Computed values

C7H5IO2 (P21) by PET-MAD-S 1.6+D3(BJ) (machine-learned potential) => mean atomic volume 11.7 Å³ per atom [measured: volume = 11.98 Å³/atom (153 K, diffraction)]
Ru4LiGaGe2 (P4/mmm) by DFT (r2SCAN) => mean atomic volume 13.1 Å³ per atom
SnWO5 (C2) by MACE-MPA-0 (machine-learned potential) => mean atomic volume 12.4 Å³ per atom
Cd2SeTe (P4/nmm), +1.5% uniaxial strain along [100] by DFT (PBEsol) => mean atomic volume 24.7 Å³ per atom
IrGa (Pnma) by DFT (r2SCAN) => mean atomic volume 15.1 Å³ per atom [measured: IrGa (Pm-3m): volume = 13.55 Å³/atom (diffraction)]
SnMgS2 (I-42d) by DFT (r2SCAN) => mean atomic volume 27.4 Å³ per atom
ReRh5Ni2 (I4/mmm), pressurized to 4 GPa by MACE-MPA-0 (machine-learned potential) => mean atomic volume 13.4 Å³ per atom
C22H25Br2NO2S2Ge (P-1) by rVV10 => mean atomic volume 10.9 Å³ per atom
NiSi2P3 (Imm2), +1.5% uniaxial strain along [001] by DFT (PBEsol) => mean atomic volume 17.1 Å³ per atom
Hf4TiV (Amm2) by PET-OMat-S (machine-learned potential) => mean atomic volume 20.2 Å³ per atom
Ti2Nb4Ni9 (C2/m) by DFT (r2SCAN) => mean atomic volume 13.1 Å³ per atom
Sn5Se4 (I4/m) by DFT (PBEsol) => mean atomic volume 28.6 Å³ per atom
Sn3S4Te2 (P-3m1) by rev-vdW-DF2 => mean atomic volume 25.8 Å³ per atom
V2ReS4Se2 (P3m1) by rVV10 => mean atomic volume 19.0 Å³ per atom
Ni2CuAl4 (R3m) by MACE-MPA-0 (machine-learned potential) => mean atomic volume 13.7 Å³ per atom
Cr2GaC MAX phase (P63/mmc), +3% uniaxial strain along [0001] by DFT (r2SCAN) => mean atomic volume 11.1 Å³ per atom
S (P21/c), (100)-plane biaxial strain: -1.2% by PET-OMat-S+D3(BJ) (machine-learned potential) => mean atomic volume 22.8 Å³ per atom [measured: unstrained S (P21/c): volume = 26.50 Å³/atom (diffraction)]
ZrTi3N2 (Imma) by SevenNet-l3i5 (machine-learned potential) => mean atomic volume 13.4 Å³ per atom
PdPt3In4 (Im-3m), uniaxial strain ∥ [110]: +1.5% by hybrid DFT (HSE06) => mean atomic volume 17.6 Å³ per atom
paraelectric LiNbO3 (R-3c) by PET-OMat-S (machine-learned potential) => mean atomic volume 11.1 Å³ per atom [measured: volume = 10.29 Å³/atom (diffraction)]
Ti3Cu2In3 (P-62m) by DFT (PBEsol) => mean atomic volume 16.9 Å³ per atom
CAsF5N2OTe2 (P21/c) by SevenNet-0+D3(BJ) (machine-learned potential) (remark: doubtful: it relaxed to a cell whose proportions differ from the given one's by over 8%) => mean atomic volume 15.2 Å³ per atom
PoCl2 (Fm-3m) by MS1 => mean atomic volume 28.9 Å³ per atom [measured: PoCl2 (Pmmm): volume = 23.77 Å³/atom (diffraction)]
Ti3InO (Cmcm) by DFT (r2SCAN) => mean atomic volume 14.9 Å³ per atom